1. LuTaSe$_{4}$ in P2/c, No. 13, -3% uniaxial deformation along [010]: r²SCAN calculated E$_{gap}$ 0.79 eV
2. Si$_{5}$GeS$_{12}$ in C2, No. 5: r²SCAN mean nearest-neighbour (NN) distance of silicon for a coordination number of 4 2.140 Å
3. Mg$_{2}$Zr$_{2}$Al in I4/mmm, No. 139: PBEsol (remark: without LO-TO splitting) highest phonon wavenumber at q = 0 (without LO–TO splitting) 315 cm^-1
4. Rh$_{4}$CuAl$_{5}$ in P4/mmm, No. 123: PET-OMat-S (machine-learned potential) (remark: without LO-TO splitting) highest phonon wavenumber at q = 0 (without LO–TO splitting) 386 cm^-1
5. AgLaSn in P6$_{3}$/mmc, No. 194: optB88-vdW calculated E$_{gap}$ 0.00 eV
6. YCu$_{5}$Te in P4/mmm, No. 123, constrained to the YPd$_{5}$Te lattice: r²SCAN+SOC density of states N(E) averaged over approximately E$_{F}$ ± 0.2 eV 0.442 states/eV per atom
7. Mg$_{3}$Cd$_{2}$Se$_{5}$ in R$\bar{3}$m, No. 166: MACE-MPA-0 (machine-learned potential) mean atomic volume 22.0 A^3/atom
8. HfTiO in P3m1, No. 156: SCAN+rVV10 density of states N(E) averaged over approximately E$_{F}$ ± 0.2 eV 0.270 states/eV per atom, mean Fermi velocity ⟨v$_{F}$⟩ 5.387 10⁵ m/s
9. YRhSi in P4/nmm, No. 129: HSE06 density of states N(E) averaged over approximately E$_{F}$ ± 0.4 eV 0.390 states/eV per atom
10. OsPd$_{5}$ in Cmmm, No. 65: MACE-MPA-0 (machine-learned potential) (remark: without LO-TO splitting) highest phonon wavenumber at q = 0 (without LO–TO splitting) 189 cm^-1
11. CaNiGe in P4/nmm, No. 129: PBEsol density of states N(E) averaged over approximately E$_{F}$ ± 0.2 eV 0.716 states/eV per atom, orientationally averaged unscreened plasma frequency 4.242 eV, Drude plasma frequency for light polarized in the basal plane 4.754 eV, Drude plasma frequency for light polarized along c 2.961 eV, directionally averaged resistivity–mean free path product 11.80 10⁻¹⁶ Ω m², resistivity–mean free path product in the basal plane 9.290 10⁻¹⁶ Ω m²
12. LaHCl$_{2}$ in R3m, No. 160: DD-r²SCANH calculated E$_{gap}$ 6.97 eV
13. La$_{4}$Lu in R$\bar{3}$m, No. 166, under an applied pressure of 2 GPa: PET-MAD-S 1.6 (machine-learned potential) (remark: without LO-TO splitting) highest phonon wavenumber at q = 0 (without LO–TO splitting) 87 cm^-1
14. SrRuPb2O6 in R-3: r²SCAN mean atomic volume 14.8 A^3/atom
15. Pt$_{3}$S$_{8}$ in R$\bar{3}$, No. 148: r²SCAN heat of formation -0.21 eV per atom
16. Bi$_{2}$Se$_{2}$Te in Immm, No. 71: DD-r²SCANH calculated smallest direct gap 0.832 eV [measured: Bi2Se2Te (alloy, R-3m): band gap = 0.25 eV (ARPES at 10-80 K)]